DFT results

We ran HSE06 on molybdenum trifluoride [R-3c] (remark: not the ground state) and found that its volume is 15 Å³ per atom. Measurements on MoF3 (R-3c) find a volume of 14.10 Å³/atom (diffraction).
We ran r2SCAN on MgCd3Zn3Se7 [R3m] and found that its volume is 26 Å³ per atom.
We ran PET-MAD-S 1.6 (machine-learned potential) on RbIF₂ [P6₃/mmc] and found that its stiffness matrix element C11 is 27.77 GPa, its stiffness matrix element C12 is 11.13 GPa, its stiffness matrix element C13 is 12.61 GPa, its stiffness matrix element C33 is 24.97 GPa and its stiffness matrix element C44 is -3.36 GPa.
When TaHf₂Se₃Te₃ [P3m1] (-1.5% (0001) biaxial strain) is calculated with rVV10, the volume is 27 Å³ per atom.
When HfZr3Hg2 [P4mm] is calculated with PET-OMAD-S (machine-learned potential), the incompressibility is 104 GPa.
When Al₃PtLa [I4mm] is calculated with r2SCAN, the heat of formation is -0.9 eV/atom.
We ran r2SCAN+D3(BJ) on Al₄Ga₄TeSe₇ [P3m1] (-1% strain applied along the [11-20] axis) and found that its strain energy is 0.741 meV/atom and its σ_uniaxial (tensile > 0) is -0.942 GPa.
When AlGa₃NAs₃ [Pm] is calculated with LDA, the volume is 19 Å³ per atom.
When ZnScY₂ [P4mm] is calculated with PET-OMat-S (machine-learned potential), the stiffness matrix element C44 is 35.93 GPa, the Voigt-Reuss-Hill Poisson ratio ν_VRH is 0.256, the longitudinal acoustic velocity (polycrystalline average) is 4.280 km s⁻¹, the polycrystalline shear wave velocity is 2.452 km s⁻¹ and the Θ_D (elastic) is 274.4 K.
When Ba2SrSnO [P4/mmm] is calculated with r2SCAN, the density is 5.321 g cm⁻³, the average nearest-neighbor distance is 2.895 Å, the unit-cell parameter a is 5.426 Å, the c is 5.267 Å, the mean nearest-neighbour (NN) distance of barium for a coordination number of 2 is 2.713 Å and the mean nearest-neighbour (NN) distance of strontium for a coordination number of 2 is 2.633 Å.
When In2NP [Pmc21] is calculated with r2SCAN+SOC (remark: doubtful: it includes the strain energy of another functional's geometry), the heat of formation is -0.1 eV/atom.
When SnAl₂CaO₆ [R3] is calculated with PBEsol, the G_Hill is 95.89 GPa, the VRH Young's modulus is 241.6 GPa, the stiffness matrix element C11 is 350.3 GPa, the stiffness matrix element C12 is 143.2 GPa and the stiffness matrix element C13 is 77.42 GPa.